- CaCN2 (R-3m, No. 166), external pressure of 4 GPa: r2SCAN directionally averaged hole effective mass (harmonic mean) 0.825 m0
- B2 RuAl, external pressure of 12 GPa: PET-OMAD-S (machine-learned potential) bulk elastic modulus 258 GPa [experimental value: RuAl (Pm-3m) at ambient pressure: bulk modulus 208 GPa]
- cubic K3Sb (Fm-3m, No. 225): RPBE calculated lowest direct bandgap 0.594 eV [experimental value: band gap 1.4 eV (cubic, p-type photocathode)]
- MgZn2O3 (I-4m2): PBEsol lattice constant a 3.242 Å, unit-cell edge length c 13.53 Å, mass density 4.744 g/cm3, mean distance to the closest neighbouring atom 1.972 Å
- RuIrCuPt (P4mm, No. 99): PET-OMat-S (machine-learned potential) formation energy per atom -0.03 eV atom⁻¹
- TiNiSi (F-43m): PBEsol average volume per atom 14.0 Å3/atom [experimental value: TiNiSi (Pnma): volume 13.19 Å³/atom (diffraction)]
- tetragonal LaC2 (I4/mmm, No. 139), (001) in-plane biaxial strain of +2.4%: r2SCAN out-of-plane strain ε⊥ for the (001) orientation -0.332 %
- Ta (Im-3m), +1.5% biaxial strain in the (001) plane: PBEsol in-plane ρ0 × λ (⊥ c) 4.294 10⁻¹⁶ Ω m², product of resistivity and electron mean free path along the c direction 3.963 10⁻¹⁶ Ω m², strain-induced change in total energy 5.911 meV atom⁻¹, mean in-plane stress σ∥ (positive = tensile) 3.463 GPa
- Ge2STe (R3m, No. 160), (0001) in-plane biaxial strain of +1%: rev-vdW-DF2 average volume per atom 24.0 Å3/atom
- hexagonal-diamond Ge (P63/mmc): PBEsol (remark: without LO-TO splitting) highest optical phonon frequency at Γ 284 cm⁻¹ [experimental value: highest zone-centre phonon 299 cm⁻¹ (4-layer polytype, powder, Raman)]
- rock-salt SrO (Fm-3m, No. 225), external pressure of 3 GPa: PBEsol polycrystalline shear modulus in the Voigt-Reuss-Hill approximation 63.37 GPa, E_Hill 158.8 GPa, single-crystal elastic constant C11 215.8 GPa, single-crystal elastic constant C12 52.98 GPa, single-crystal elastic constant C44 53.55 GPa [experimental value: SrO (Fm-3m) at ambient pressure: shear modulus 58.7 GPa, Young's modulus 142.3 GPa (300 K, Hill average of single-crystal elastic constants); SrO (NaCl type, Fm-3m) at ambient pressure: C12 45 GPa (single crystal, 298 K), C44 56 GPa (single crystal, 298 K, adiabatic); SrO (cubic, Fm-3m) at ambient pressure: C11 160.1 GPa (single crystal, 300 K)]
- TiLi2Al (Fm-3m, No. 225): PBEsol Debye temperature from elastic constants 591.5 K